DFT results

Experimentally, unstrained Sr2Cu3O4Cl2 (I4/mmm) has an ordered moment of 0.4 μB (single crystal, for Cu, 10 K, neutron diffraction). PW91 predicts that Sr2Cu3O4Cl2 [I4/mmm, #139] (with the lattice vectors of Sr2Cu3O4Br2) (remark: doubtful) has a density of states within about 0.4 eV of the Fermi level of 0.316 states/eV per atom and a largest spin moment on one atom of 0.000 μB.